DFT results

* PtRh2 in P-3m1, trigonal: DFT-HSE06 calculated band-gap energy 0.00 eV
* Sc2InAl3N6 in P-3m1, trigonal: DFT-PBEsol calculated band-gap energy 1.12 eV
* ordered Ge0.6875Sn0.3125 in P3m1, trigonal: HISS calculated band-gap energy 0.00 eV
* Co3InAl2 in P4/mmm, tetragonal: DFT-r2SCAN calculated band-gap energy 0.00 eV
* Si2SnGe in Cc: HSEsol calculated band-gap energy 0.88 eV
* HfZrCdAg in P4mm, tetragonal: DFT-HSE06 calculated band-gap energy 0.00 eV
* hexagonal PtSn, (11-20)-plane biaxial strain: -0.8%: DFT-r2SCAN calculated band-gap energy 0.00 eV [measured: unstrained PtSn (B8_1, P63/mmc): band gap 0 eV (a metal, no gap)]
* Sr2Bi2O7 in Imma, orthorhombic, -1.6% uniaxial deformation along [001]: M06-SX calculated band-gap energy 2.27 eV
* Co6Zn3Si2Ge in Cmmm, -1% biaxial strain in the (001) plane: DFT-PBEsol calculated band-gap energy 0.00 eV
* ScBiSe3 in P21/m: DFT-HSE06 calculated band-gap energy 1.53 eV
* lead tetrachloride (PbCl4) in I-42m, tetragonal: DD-r2SCANH calculated band-gap energy 5.25 eV
* CuGaSeS in Cc: vdW-DF3-opt2 calculated band-gap energy 0.41 eV [measured: CuGaSeS (I-42d): band gap 2.08 eV (experimental value quoted from Samanta)]
* In2GaAl3Sb6 in C222, orthorhombic: SOGGA11-X calculated band-gap energy 2.58 eV
* NbW4Mo in C2/m, monoclinic, pressurized to 4 GPa: DFT-HSE06 calculated band-gap energy 0.00 eV
* W3HfSe4Te4 in Pmm2: DFT-r2SCAN calculated band-gap energy 0.00 eV
* lithium potassium sulfate (KLiSO4) in F-43m, cubic: DFT (LDA) calculated band-gap energy 4.62 eV
* HfSeS in P3m1, 3 + 3 superlattice: TASK calculated band-gap energy 1.18 eV
* CdN6 in C2, monoclinic, ε = +2.4% along [100], all other strain components zero: vdW-DF-cx calculated band-gap energy 2.29 eV
* Pt4Sb in I4/m, tetragonal: DFT-r2SCAN calculated band-gap energy 0.00 eV
* germylrubidium (RbGeH3) in R3m, rhombohedral: DFT-HSE06 calculated band-gap energy 2.77 eV
* LaRh2In2B in P4/mmm, tetragonal: DFT-HSE06 calculated band-gap energy 0.00 eV
* TlYTe2 in R3m: DFT-HSE06 calculated band-gap energy 1.10 eV
* smithsonite (ZnCO3) in R-3c: DFT (LDA) calculated band-gap energy 3.78 eV
* RbKPdBr4 in Pmmm, orthorhombic, [001]–[100] shear strain: +3.38%: r2SCANh calculated band-gap energy 2.32 eV